Calculations on MgZnCl4 (C2/m) (ε_biax = +3.6% in the (100) plane) with PBE+D3(BJ) yield a length of lattice vector a of 11.60 Å, a lattice constant b of 3.713 Å, a cell parameter along the c axis of 6.422 Å, a density ρ of 2.828 g cm⁻³, a nearest-neighbor distance averaged over all atoms of 2.511 Å and a shortest bond length from Mg to its first coordination sphere of 2.530 Å.

Calculations on NiFe (Pm-3m) with DFT-LDA yield a density of states within about 0.2 eV of the Fermi energy of 1.582 states/eV per atom, a spin polarization P close to the Fermi level of -81.52 % and a largest local spin magnetic moment μ_spin of 2.837 Bohr magnetons. In the lab, NiFe (alloy, Fm-3m) shows an ordered moment of 2.6 μB (for Fe, neutron diffuse scattering).

Calculations on Zn2SbBr (R-3m) with DFT (PBE) yield an incompressibility of 53 GPa.

With PET-OMAD-S (machine-learned potential), we obtain for InGa2Al2As5 (Cm) (uniaxial strain ε = -1% along [010]) a volume of 24 A^3/atom.

With DFT (PBE), we obtain for ZrPtSi2 (Pmn2_1) (ε_biax = -1.2% in the (010) plane) a length of lattice vector a of 4.042 Å, a lattice constant b of 5.899 Å, a cell parameter along the c axis of 5.285 Å, a density ρ of 9.024 g cm⁻³, a nearest-neighbor distance averaged over all atoms of 2.585 Å and a shortest bond length from Zr to its first coordination sphere of 2.761 Å.

Calculations on ScAlN2 (P3m1) (P = 6 GPa) with GW (G0W0 from PBE) yield a computed bandgap of 4.2 eV.

Calculations on HfZr2N3 (P-3m1) (uniaxial strain ε = +0.75% along [0001]) with DFT (PBE) yield a length of lattice vector a of 3.226 Å, a cell parameter along the c axis of 8.001 Å, a density ρ of 9.278 g cm⁻³, a nearest-neighbor distance averaged over all atoms of 2.273 Å, a shortest bond length from Zr to its first coordination sphere of 2.288 Å and a distance from Zr to its farthest first-shell neighbor of 2.327 Å.

Calculations on Mn2SiTeO7 (Cm) with DFT (PBEsol) yield an average of the 5 shortest interatomic distances from the Te site of 2.122 Å.

Calculations on diaspore (HAlO2) with DFT (PBE) yield a Voigt–Reuss–Hill shear modulus of 110.1 GPa, a Young's modulus (Voigt–Reuss–Hill average) of 262.3 GPa, a Poisson's ratio νH in the Hill approximation of 0.192, a polycrystalline P-wave velocity of 9.376 km/s and a transverse elastic wave velocity in the polycrystal of 5.792 km/s. When it is measured, the shear modulus is 117.2 GPa (by Brillouin spectroscopy, on a single crystal). When HAlO2 (Pmn21) is measured, the longitudinal speed of sound is 10.04 km/s (single crystal, 295 K, Brillouin scattering) and the transverse speed of sound is 6.41 km/s (single crystal, 295 K, Brillouin scattering).

With PBE+D3(BJ), we obtain for NiSnH3 (Cmcm) a density ρ of 5.364 g cm⁻³, a nearest-neighbor distance averaged over all atoms of 1.439 Å, a length of lattice vector a of 3.306 Å, a lattice constant b of 13.79 Å, a cell parameter along the c axis of 4.899 Å and an average of the 4 shortest interatomic distances from the Ni site of 1.656 Å.

Calculations on tetragonal sodium aluminum hydride (ε_biax = -4.5% in the (001) plane) with DFT (PBE) yield a length of lattice vector a of 4.773 Å, a cell parameter along the c axis of 11.47 Å, a density ρ of 1.373 g cm⁻³, a nearest-neighbor distance averaged over all atoms of 1.739 Å, a shortest bond length from Al to its first coordination sphere of 1.632 Å and a distance from Al to its farthest first-shell neighbor of 1.632 Å. When unstrained NaAlH4 (tetragonal, I41/a) is measured, a = 4.98, c = 11.15 Å (powder, 8 K, neutron diffraction) and the density is 1.28 g/cm³.

With DFT (PBEsol), we obtain for SnGeSi2O8 (P2/m) (+3% [010] uniaxial strain, lateral dimensions fixed) a computed bandgap of 1.7 eV.

Calculations on wurtzite indium(III) arsenide (P6_3mc) (ε_biax = +1% in the (0001) plane) with DFT (PBEsol) (remark: without LO-TO splitting) yield a highest-frequency Γ mode without LO–TO splitting of 205 cm-1. Measurements on InAs (P63mc) find a highest zone-centre phonon of 217.2 cm⁻¹ (nanostructure, 78 K, Raman scattering).

Calculations on Sn5O6 (P21/c) with rev-vdW-DF2 yield a volume of 18 A^3/atom.

Calculations on Sn2SSe (Pmn2_1) with rVV10 (remark: without LO-TO splitting) yield a highest-frequency Γ mode without LO–TO splitting of 240 cm-1.

With DFT (r2SCAN), we obtain for WZrSi2 (Pmc2_1) a volume of 16 A^3/atom.

With LAK, we obtain for rock-salt cadmium(II) oxide a computed bandgap of 0.2 eV. In experiments on CdO (Fm-3m), the optical gap is 2.5 eV.

With DFT (PBE), we obtain for BiGaS3 (R3c) (P = 0.5 GPa) a harmonic average of the effective mass of holes over crystal directions of 0.501 m_e.

Calculations on Zr2Mo5CrN8 (P2/m) (P = 6 GPa) with DFT (r2SCAN) yield a volume of 10 A^3/atom.

With optB88-vdW, we obtain for rock-salt YS (Fm-3m) an elastic tensor component C44 of 22.44 GPa, a Poisson's ratio νH in the Hill approximation of 0.301, a polycrystalline P-wave velocity of 5.796 km/s, a transverse elastic wave velocity in the polycrystal of 3.092 km/s and a θD^el of 373.1 K. Experiment gives it a C44 of 30 GPa, a Poisson's ratio of 0.284 (single crystal, isotropic average of ultrasonic single-crystal elastic constants), a longitudinal speed of sound of 5794 m/s (NaCl type, polycrystal), a transverse speed of sound of 3.181 km/s (single crystal, isotropic average of ultrasonic single-crystal elastic constants) and a Debye temperature of 358 K (single crystal, calorimetric, low-temperature specific heat).

With DFT (PBEsol), we obtain for Hf2ZrMoN4 (P3m1) (at 10 GPa) a volume change of -3.410 %.

Calculations on MnNiP (P-62m) (ε_biax = +3% in the (0001) plane) with SevenNet-l3i5 (machine-learned potential) yield a volume of 12 A^3/atom.

With MS2, we obtain for InP (P63/mmc) a density of states within about 0.2 eV of the Fermi energy of 0.309 states/eV per atom, a ⟨vF⟩ of 6.045 10⁵ m/s and a relative energy vs. the wurtzite polymorph of 287.0 meV atom⁻¹.

Calculations on YInAlN3 (P3m1) with DFT (r2SCAN) yield an ε(0) of 40.